DFT results

DFT-PBEsol gives Ta2Nb3C5 (Immm) (+1.5% uniaxial strain along [100], other dimensions held) a DOS within ~0.2 eV of EF of 0.348 states/eV per atom, a strain energy of 4.652 meV/atom and a tension-positive uniaxial stress of 9.049 GPa.
RPBE predicts that Ga2 S2 Se1 (P-3m1) (under 2 GPa pressure) has a DOS within ~0.2 eV of EF of 0.396 states/eV per atom.
DFT-PBEsol gives double perovskite Cs2NaYF6 a computed electronic band gap of 6.73 eV.
In the lab, unstrained ZnGeAs2 (I-42d) shows a highest zone-centre phonon of 276 cm⁻¹ (room-temperature micro-Raman). DFT-PBE gives chalcopyrite ZnGeAs2 (I-42d) (+1.5% [001] uniaxial strain) (remark: without LO-TO splitting) a highest Γ-point phonon frequency of 254 1/cm.
DFT-PBEsol predicts that As2 Ba1 Cu1 Ir1 (I-4m2) has a DOS within ~0.4 eV of EF of 0.653 states/eV per atom.
PET-OMat-S (machine-learned potential) gives Ge1 Pt1 Si1 Ti1 (Pmn21) (+3% [100] uniaxial strain, lateral dimensions fixed) a strain energy of 6.783 meV/atom and a tension-positive uniaxial stress of 4.368 GPa.
PET-MAD-S 1.6 (machine-learned potential) gives ordered WGe0.6Si1.4 (Fmm2) (+2% [100] uniaxial strain) a cell volume per atom of 14.1 Å³/atom.
r²SCAN+D3(BJ) predicts that Bi3 Br1 Cl2 Zn6 (P31m) has a computed electronic band gap of 0.00 eV.
r²SCAN+rVV10 gives Mo1 S1 Se1 (P-6m2) (applied [11-20]–[1-100] shear of +6.75%) a conduction-band effective mass of 0.60 mₑ.
PBEsol+D3 gives BiSbTe3 (P3m1) (at 2 GPa) a cell volume per atom of 31.1 Å³/atom.
DFT-PBEsol gives Al2 N1 P1 (P-4m2) ((110) biaxial strain, ε = +0.8%) (remark: doubtful) a DOS within ~0.2 eV of EF of 0.104 states/eV per atom.
PET-MAD-S 1.6 (machine-learned potential) gives ordered In0.5Ga0.5As0.5Sb0.5 (Pm) a cell volume per atom of 28.7 Å³/atom.
Experimentally, unstrained Se (hexagonal, P3121) has a = 4.35, c = 4.95 Å (X-ray diffraction) and a density of 4.8 g/cm³ (300 K). PBE+D3(BJ) predicts that trigonal Se ((11-20) biaxial strain, ε = -2%) has a length of lattice vector a of 4.022 angstrom, a c lattice constant of 5.033 angstrom, a ρ_calc of 5.466 g/cm³, a mean nearest-neighbour (NN) spacing of 2.436 angstrom, a shortest Se nearest-neighbour distance of 2.436 angstrom and a longest Se–neighbour distance in the first coordination sphere of 2.446 angstrom.
GFN1-xTB (tight binding) predicts that Ag1 Cu1 Hg1 I4 (P222) ((100) biaxial strain, ε = +1.6%) (remark: without LO-TO splitting) has a highest Γ-point phonon frequency of 176 1/cm.
DFT-PBE predicts that La1 O9 Y5 (Cm) has a length of lattice vector a of 14.13 angstrom, a lattice parameter b of 3.552 angstrom, a c lattice constant of 8.749 angstrom, a ρ_calc of 5.577 g/cm³, a mean nearest-neighbour (NN) spacing of 2.271 angstrom and a conventional-cell β of 99.42 deg.
rSCAN predicts that ordered In0.5Ga1.5O3 (Cm) (remark: doubtful: it includes the strain energy of another functional's geometry) has a formation enthalpy of -1.91 eV per atom.
DFT-r2SCAN gives Ge1 Pb1 (F-43m) a cell volume per atom of 32.2 Å³/atom.
DFT (LDA) predicts that Cu4 Sc1 Y3 (Im-3m) has a cell volume per atom of 18.3 Å³/atom.
Measurements on unstrained HfO2 (phase not stated) find a smallest direct gap of 5.9 eV. LAK gives HfO2 (Pca21) (+4.5% shear strain between [100] and [010]) a computed smallest direct gap of 5.307 eV.
DFT-PBE gives Ni1 P1 Ti1 (Pnma) a largest local magnetic moment (spin contribution) of 0.000 Bohr magnetons.
PET-MAD-S 1.6 (machine-learned potential) predicts that F3 Nb2 O2 (C2/c) ((001) biaxial strain, ε = +2%) has a strain energy of 4.387 meV/atom and a direction-averaged in-plane stress σip (positive for tension) of 2.801 GPa.
DFT-PBE predicts that cubic perovskite KNbO3 ((001) biaxial strain, ε = +1%) has a computed electronic band gap of 1.52 eV.
PBE+D3(BJ) gives Ca1 Cd1 Sb1 (P-62m) a DOS within ~0.2 eV of EF of 0.507 states/eV per atom.
DFT-PBE gives Si2 W1 Zr1 (P-6m2) a cell volume per atom of 17.5 Å³/atom.
EAM (force field) predicts that L11 PdPt (R-3m) has a cell volume per atom of 14.7 Å³/atom.
DFT-PBEsol gives Cd1 Ga1 In1 O4 (R3m) a ρ_calc of 6.692 g/cm³, a mean nearest-neighbour (NN) spacing of 2.040 angstrom, a length of lattice vector a of 3.383 angstrom, a c lattice constant of 27.11 angstrom and a ⟨dNN⟩ (Cd site, 4-fold coordination) of 2.159 angstrom.
DFT-PBE gives La1 Pb3 (Pm-3m) (with the lattice vectors of LaSn3) a polarization-averaged intraband plasma energy of 6.725 eV and a directionally averaged resistivity–mean free path product of 10.28 10⁻¹⁶ Ω m².
DFT-HSE06 gives ordered Zr0.5Hf0.5O2 (C2/m) a computed electronic band gap of 5.80 eV.
PBE+D3(BJ) predicts that ordered SnS1.5Se0.5 (Cm) ((100) biaxial strain, ε = -1.2%) has a direction-averaged hole mass mh (harmonic mean) of 0.739 mₑ, a strain energy of 3.059 meV/atom and a direction-averaged in-plane stress σip (positive for tension) of -1.753 GPa.
PW91 predicts that Al5 Co1 W2 (P4/mmm) (+1.5% [100] uniaxial strain) has a net magnetization of 0.20 Bohr magnetons per atom.
In the lab, unstrained ZnO (P63mc) shows a volume of 11.80 Å³/atom (diffraction). DFT-PBE predicts that body-centered tetragonal ZnO (+2% [001] uniaxial strain) has a cell volume per atom of 13.0 Å³/atom.
DFT (LDA) gives AgHgBiS3 (Cc) a cell volume per atom of 21.9 Å³/atom.